DFT results

ordered Sn₀.₃₇₅Si₀.₆₂₅ (space group Pm, monoclinic) by PET-OMat-S (machine-learned potential) -> volume 25.6 Å³ per atom
CdSnSiGeO₇ (space group P1, triclinic), +1.2% uniaxial deformation along [010] by PET-OMAD-S (machine-learned potential) -> volume 12.5 Å³ per atom
cubic perovskite YAlO3 (space group Pm-3m), at 10 GPa by r²SCAN -> volume 9.6 Å³ per atom [measured: YAlO3 (P63/mmc) at ambient pressure: volume = 12.34 Å³/atom (diffraction)]
AuAl5S8 (space group F-43m) by GGA-PBE -> volume 18.8 Å³ per atom
MnZn₁₃ (space group C2/m, monoclinic) by GGA-PBEsol -> volume 14.0 Å³ per atom
SbO₂ (space group Fm3̄m, cubic) by LAK -> volume 12.2 Å³ per atom [measured: SbO2 (Pna21): volume = 12.90 Å³/atom (diffraction)]
CdZnSe2 (space group Cm) by GGA-PBEsol -> volume 25.2 Å³ per atom
TaSi3C2Ge2 (space group P3m1) by MACE-MPA-0 (machine-learned potential) -> volume 14.7 Å³ per atom